DFT results

Na₃CrCl₆ (P3̄1c, no. 163) | DFT-PBEsol | wavenumber of the lowest-lying optical phonon at the Brillouin zone centre (negative if imaginary): 37.05 1/cm
KAlSnPbO6 (R3) | MACE-MPA-0 (machine-learned potential) | incompressibility: 113 GPa
BeCd4S5 (I-4), +0.75% biaxial strain in the (001) plane | DFT-HSE06 | calculated bandgap: 2.58 eV
Mg₂GdNi₉ (R3̄m, no. 166) | PET-OMat-S (machine-learned potential) | atomic volume: 13.3 Å3/atom
RbLiCuAs (P2₁/m, no. 11), (001) in-plane biaxial strain of +1% | TASK | calculated bandgap: 1.03 eV
NdAlSi₂ (P3̄m1, no. 164), (0001) in-plane biaxial strain of +0.8% | DFT-HSE06 | N(E) within ~0.2 eV of E_F: 0.281 states/eV per atom | DOS spin polarization near E_F: 3.79 % | maximum site-projected spin moment: 3.050 μ_B | strain energy per atom: 1.269 meV/atom | mean in-plane normal stress in the tension-positive convention: 1.256 GPa
Mn₄NiC₂As (P6̄m2, no. 187) | PET-OMat-S (machine-learned potential) (remark: without LO-TO splitting) | highest phonon wavenumber at q = 0 (without LO–TO splitting): 590 1/cm
MnTe (P6₃/mmc, no. 194), (0001) in-plane biaxial strain of -1% | MACE-MPA-0 (machine-learned potential) | strain energy per atom: 1.093 meV/atom | mean in-plane normal stress in the tension-positive convention: -0.735 GPa
HfTaNbN₃ (P3m1, no. 156) | DFT-r2SCAN | atomic volume: 11.0 Å3/atom
Sr₂BiSbO₄BrCl (Pm, no. 6) | WC | calculated min. direct gap: 3.622 eV
In₅GaP₄Sb₂ (Pmm2, no. 25) | DFT-r2SCAN | length of lattice vector a: 4.273 Å | cell parameter along the b axis: 4.275 Å | lattice parameter c: 18.14 Å | D_calc: 5.068 g/cm^3 | mean distance to the closest neighbouring atom: 2.596 Å | minimum first-shell distance around P: 2.458 Å
BaLa5Te8 (I-4) | WC | N(E) within ~0.4 eV of E_F: 0.729 states/eV per atom
MnZrF₆ (R3̄, no. 148) | CHGNet 0.3.0 (machine-learned potential) | wavenumber of the lowest-lying optical phonon at the Brillouin zone centre (negative if imaginary): 24.60 1/cm
Ag2NiGeSe4 (I-4), spins ferromagnetic | DFT-r2SCAN | magnetization M: 0.23 μB/atom
Nb₂Ni₇ (C2/m, no. 12), +3% [100]/[010] shear strain | DFT-r2SCAN | mean distance to the closest neighbouring atom: 2.370 Å | minimum first-shell distance around Nb: 2.601 Å | longest center-to-vertex distance in the Nb coordination polyhedron: 3.338 Å
AgCu₈ (I4/mmm, no. 139) | DFT-PBEsol | N(E) within ~0.2 eV of E_F: 0.282 states/eV per atom | relative total energy (P3̄1m phase taken as zero): -7.29 meV/atom
CaLaMn₄As₄ (P4/mmm, no. 123) | DFT-PBEsol | formation enthalpy: -0.64 eV atom⁻¹
Ca₂CuGe₂ (C2/m, no. 12), +1% strain applied along the [100] axis | DFT-r2SCAN | atomic volume: 21.4 Å3/atom
CO2 (R-3m) | DFT (LDA) | atomic volume: 12.2 Å3/atom; vs measured: CO2 (Pa-3): volume = 14.82 Å³/atom (150 K, diffraction)
Sr₂Zr₃O₈ (C2/m, no. 12), under 8 GPa pressure | DFT-r2SCAN | m_e*: 1.22 m_e
MgMn₂B₂ (I4/mmm, no. 139) | DFT-HSE06 (remark: doubtful: it relaxed to a cell whose proportions differ from the given one's by over 8%) | wavenumber of the lowest-lying optical phonon at the Brillouin zone centre (negative if imaginary): 119.8 1/cm
YCr₂Si₂ (I4/mmm, no. 139), (001) in-plane biaxial strain of -2% | DFT-r2SCAN | N(E) within ~0.2 eV of E_F: 0.382 states/eV per atom | maximum site-projected spin moment: 2.451 μ_B
MnPtO4 (C2/m) | HSE06+D3(BJ) | magnetization M: 0.50 μB/atom
C₆H₄F₈N₂O₆ (P1̄, no. 2), under 0.5 GPa pressure | HSE06+D3 | length of lattice vector a: 4.943 Å | cell parameter along the b axis: 6.255 Å | lattice parameter c: 8.907 Å | D_calc: 2.170 g/cm^3 | mean distance to the closest neighbouring atom: 1.259 Å | minimum first-shell distance around H: 1.088 Å
TiSn₂S₂Te₂Se₂ (C2/m, no. 12), (100) in-plane biaxial strain of -3% | MS1 | calculated bandgap: 0.00 eV
orthorhombic perovskite CaTiO₃ | MACE-MPA-0+D3(BJ) (machine-learned potential) | incompressibility: 184 GPa; vs measured: bulk modulus = 177 GPa (perovskite, isotropic aggregate)
CrFCl2 (Immm), +2% biaxial strain in the (001) plane | rev-vdW-DF2 (remark: doubtful) | hole effective mass (harmonic mean over directions): 3.318 m_e
Sb₂Se₂Te (R3̄m, no. 166), under 0.5 GPa pressure | r2SCAN+D3(BJ) | atomic volume: 28.4 Å3/atom; vs measured: Sb2Se2Te (R3m) at ambient pressure: volume = 28.79 Å³/atom (diffraction)
Ga2B2NP3 (P3m1) | DFT-HSE06 | calculated bandgap: 0.00 eV
Ti₃ZnN₂ (P6₃/mmc, no. 194) | PBEsol+DMFT | largest screened d-shell local moment in the paramagnetic phase: 0.129 μ_B | largest unscreened (instantaneous) d-shell local moment: 1.544 μ_B | mass enhancement m*/m: 1.193
ZnO, +1.5% [112̄0]/[11̄00] shear strain | DFT-HSE06 | calculated min. direct gap: 2.454 eV | hole effective mass (harmonic mean over directions): 0.722 m_e | strain energy per atom: 0.393 meV/atom | stress in shear: 0.683 GPa; vs measured: unstrained ZnO (wurtzite, P63mc): band gap = 3.2 eV, hole mass = 0.59 m_e (single value)
HfGaB₄ (Immm, no. 71) | DFT-r2SCAN | atomic volume: 9.8 Å3/atom